rVV10 predicts that tetragonal PbCdPF [P4/nmm] has a computed direct gap Eg,dir of 0.982 eV. HSE06@PBE predicts that Ruddlesden-Popper Sr2HfO4 [I4/mmm] (+1.6% biaxial strain in the (100) plane) has a computed direct gap Eg,dir of 5.410 eV. Experimentally, SiO2 (P42/mnm) has an optical gap of 8.75 eV (single crystal, 290 K, optical absorption threshold). HSE06 predicts that low quartz (SiO2) has a computed direct gap Eg,dir of 7.990 eV. HSE06@PBE predicts that rhombohedral cadmium platinum fluoride CdPtF6 [R-3m] has a computed direct gap Eg,dir of 4.540 eV. GW (G₀W₀@PBEsol) gives orthorhombic FeSe2 a computed direct gap Eg,dir of 0.784 eV. GW (G₀W₀@PBE) predicts that monoclinic ScVAs2Br2 [Pm] (+1.5% uniaxial strain along [010], other dimensions held) has a computed direct gap Eg,dir of 1.110 eV. HSE06 predicts that a 2D form of ordered W0.5Mo0.5Te2 has a computed direct gap Eg,dir of 1.538 eV. As measured, unstrained RuSi (P213) has a band gap of 0.26 eV (electrical transport). GW (G₀W₀@PBE) gives FeSi-type RuSi (+1.5% biaxial strain in the (001) plane) (remark: doubtful: the step to a band edge, which was taken from another method's bands, may not hold here) a computed direct gap Eg,dir of 0.388 eV. HSE06 predicts that a 2D form of cadmium fluoride CdF2 (+2% biaxial strain in its plane) has a computed direct gap Eg,dir of 5.859 eV. PBE0@PBE gives tetragonal ordered Zn0.25Mg0.75O [P4mm] a computed direct gap Eg,dir of 3.611 eV. PBE0 predicts that Al3PAsSb [P3m1] has a computed direct gap Eg,dir of 2.116 eV. GW (G₀W₀@PBEsol) gives tetragonal Ga3AlP2As2 [P-4m2] a computed direct gap Eg,dir of 1.802 eV. PBEsol predicts that tetragonal ZrSiO4 [P4/nbm] (+4.5% shear strain between [100] and [001]) has a computed direct gap Eg,dir of 3.497 eV. Measurements on unstrained KF (NaCl structure, Fm-3m) find a band gap of 11.0 eV (approximate value). PBEsol predicts that cubic potassium fluoride KF [Fm-3m] (+2% uniaxial strain along [001], other dimensions held) has a computed direct gap Eg,dir of 6.016 eV. PBE0@PBE predicts that a 2D form of zirconium selenide ZrSe2 (-1.2% uniaxial strain along a shortest lattice vector) has a computed direct gap Eg,dir of 2.656 eV. PW91 predicts that CdZnS2 [P3m1] has a computed direct gap Eg,dir of 1.429 eV. HSE06@PBE predicts that rhombohedral PbZrO3 [R3m] has a computed direct gap Eg,dir of 4.178 eV. LDA gives SiGe [Ama2] (+1.6% uniaxial strain along [100], other dimensions held) a computed direct gap Eg,dir of 0.465 eV. Experiment gives CdTe (P63mc) a band gap of 1.47 eV (film, UV-Vis absorption). HSE06@PBE gives hexagonal CdTe a computed direct gap Eg,dir of 1.327 eV. GW (G₀W₀@LDA) gives CdI2-type HfS2 a computed direct gap Eg,dir of 2.837 eV. HSE06@PBE predicts that orthorhombic BPO4 [I222] (+1.5% uniaxial strain along [100]) has a computed direct gap Eg,dir of 8.127 eV. When CuScO2 (R-3m) is measured, the optical gap is 3.88 eV (3-layer polytype, powder, UV-vis absorption spectra). GW (G₀W₀@PBE) predicts that delafossite CuScO2 [R-3m] has a computed direct gap Eg,dir of 3.486 eV. vdW-DF-cx predicts that Cd2HgSe3 [I-4m2] (on the lattice of Cd2HgS3) has a computed direct gap Eg,dir of 0.398 eV. HSEsol gives rhombohedral Zn2SnGeO6 [R3] a computed direct gap Eg,dir of 2.824 eV.